{"formula": "monoclinic CdAg₂GeSeTe₃ (010)", "sg": "Cm, monoclinic", "case": "t_film = 4.4 Å", "xc": "HSE06", "computed band gap [eV]": 2.08}
{"formula": "tetragonal Cd₂OSe", "sg": "I-42d, tetragonal", "xc": "HSE06", "computed band gap [eV]": 0.86}
{"formula": "tetragonal HfBa₂Se₄", "sg": "I4/mmm, tetragonal", "xc": "HSE06", "computed band gap [eV]": 1.17}
{"formula": "Ge3Sn2Pb3", "sg": "Fmm2", "xc": "r2SCAN", "computed band gap [eV]": 0.00}
{"formula": "CaLa2RhS6", "sg": "R-3", "xc": "PBEsol", "computed band gap [eV]": 0.00}
{"formula": "hexagonal Ag₃Ca₃AsSb₂ (10-10)", "sg": "P-62m, hexagonal", "case": "t_film = 6.3 Å", "xc": "r2SCAN", "computed band gap [eV]": 0.00}
{"formula": "SrN", "sg": "C2/m", "case": "(010) surface, 9.3 Å film", "xc": "r2SCAN+rVV10", "computed band gap [eV]": 0.00}
{"formula": "rhombohedral Pt₃Te₈ (0001)", "sg": "R-3, rhombohedral", "case": "t_film = 3.6 Å", "xc": "r2SCAN+SOC", "remark": "doubtful: so small a gap may close between the k-points", "computed band gap [eV]": 0.06}
{"formula": "monoclinic silver chromium thiophosphate", "sg": "P2/c, monoclinic", "case": "2D sheet, 1L", "experimental value": "bulk AgCrP2S6 (P2/c): optical gap 1.32 eV (300 K, absorption onset from transmission and reflection)", "xc": "HSE03", "remark": "not the ground state", "computed band gap [eV]": 2.09}
{"formula": "orthorhombic CuRh₅Y₆ (010)", "sg": "Cmmm, orthorhombic", "case": "t_film = 7.2 Å", "xc": "HSE06", "computed band gap [eV]": 0.00}
{"formula": "tetragonal Sn₂IrRhBa (100)", "sg": "I-4m2, tetragonal", "case": "t_film = 4.4 Å", "xc": "HSE06", "computed band gap [eV]": 0.00}
{"formula": "rhombohedral IrSc₃O (10-10)", "sg": "R-3c, rhombohedral", "case": "t_film = 3.5 Å", "xc": "PBEsol", "computed band gap [eV]": 0.00}
{"formula": "monoclinic ordered BeSiAs₀.₅P₁.₅", "sg": "C2, monoclinic", "xc": "HSE06", "computed band gap [eV]": 1.65}
{"formula": "rhombohedral Pb₃Mg₂S₄Se (11-20)", "sg": "R-3m, rhombohedral", "case": "t_film = 6.0 Å", "xc": "HSE06", "computed band gap [eV]": 0.78}
{"formula": "orthorhombic Al₂MoTi (010)", "sg": "Imm2, orthorhombic", "case": "t_film = 6.3 Å", "xc": "mBEEF", "computed band gap [eV]": 0.00}
{"formula": "rhombohedral AuMn₂N", "sg": "R-3m, rhombohedral", "xc": "HSE06", "computed band gap [eV]": 0.00}
{"formula": "monoclinic Al₂BNP₂", "sg": "Cm, monoclinic", "xc": "HSE06", "computed band gap [eV]": 0.97}
{"formula": "monoclinic SrCF (010)", "sg": "C2/m, monoclinic", "case": "t_film = 4.1 Å", "xc": "HSE06", "computed band gap [eV]": 4.63}
{"formula": "InNaSi₂O₆ clinopyroxene (001)", "case": "t_film = 5.1 Å", "xc": "HISS", "computed band gap [eV]": 3.83}
{"formula": "Cs4BaCaCl4IBr3", "sg": "Amm2", "xc": "PBE0", "computed band gap [eV]": 5.88}
{"formula": "orthorhombic Ca₂GeP₂ (100)", "sg": "Cmc2₁, orthorhombic", "case": "t_film = 5.7 Å", "xc": "WC", "computed band gap [eV]": 0.00}
{"formula": "CrNb₄Si₃", "case": "film, in (101) orientation,, about 9 Å thick, with hafnium in place of the outermost niobium", "xc": "HSE06", "computed band gap [eV]": 0.00}
{"formula": "MgZn5STe3Se2", "sg": "Pm", "xc": "LDA", "computed band gap [eV]": 0.99}
{"formula": "Sr2PdAg", "case": "(110) film, about 13 Å thick, with Au for the outermost Ag", "xc": "GAM", "computed band gap [eV]": 0.00}